Pb2RhF7 (P21/c): calculated and measured properties

### Volume
| source | value | notes |
|---|---|---|
| r2SCAN meta-GGA | 14.6 Å³/atom | calculated |
| experiment | 14.57 Å³/atom | diffraction |